First-principles data

compound; symmetry; system; theory; remark; result; measured
Cu2O4SnZn; P-3m1; -; DFT (PBEsol); -; energy of formation -0.84 eV per atom; -
H4InTh2; I4/mcm; -; MACE-MPA-0 (machine-learned potential); -; lowest optical phonon at the zone centre (negative if imaginary) 41.12 cm⁻¹; -
rock-salt SrSe; Fm-3m; +3% biaxial strain in the (001) plane; PBE0; -; computed smallest direct gap 4.272 eV; unstrained SrSe (Fm-3m): smallest direct gap 4.47 eV (single crystal, optical spectra)
SrLiSn; P63/mmc; -; MACE-MPA-0 (machine-learned potential); -; volume 29.0 Å³ per atom; -
TeZn; P6_3mc; -; DFT (r2SCAN); -; mean electron mass 0.11 electron masses; TeZn (phase not stated): electron mass 0.122 m_e (3.5 K, cyclotron resonance)
Ba3Sn2; P43212; +1% uniaxial strain along [001], other dimensions held; PET-MAD-S 1.6 (machine-learned potential); -; "energy relative to the unstrained cell 0.711 meV/atom; uniaxial stress, positive in tension 0.569 GPa"; -
BN; -; two-dimensional crystal, biaxially strained in plane by +0.75%; hybrid DFT (HSE06); -; electron affinity 1.01 eV; -
β′-CuZn; -; (110) plane strained biaxially by -1.2%; WC; -; "density of states within about 0.2 eV of the Fermi level 0.244 states/eV per atom; mean Fermi velocity 12.94 10⁵ m/s"; -
Al2As3In2P; Pmm2; using the In2Al2PSb3 cell parameters; DFT (PBEsol); -; bulk modulus 27 GPa; -
ZnSnN2; Pmn21; -; HSE03; doubtful: it includes the strain energy of another functional's geometry; energy relative to the Pna21 order 105.8 meV/atom; -
CdGeLa2O6; P4/mmm; -; PW91; doubtful; density of states within about 0.2 eV of the Fermi level 0.074 states/eV per atom; -
Co2Fe2Pd3; I4mm; -; EAM (force field); -; volume 12.9 Å³ per atom; -
LaNbO6Pb2; Pmm2; -; DFT (PBE); -; volume 18.3 Å³ per atom; -
Cu2LiNaSe2; P4mm; [001] axis strained uniaxially by +1.5%; DFT (PBEsol); without LO-TO splitting; top optical phonon 224 cm⁻¹; -
Ag4ClI3; P3m1; [1-100], [0001] shear strain component = +4.5%; DFT (r2SCAN); -; computed band gap 1.44 eV; -
GeLaLiP2; Pmmm; using the LiLaSnP2 cell parameters; DFT (PBE); -; density of states within about 0.2 eV of the Fermi level 0.325 states/eV per atom; -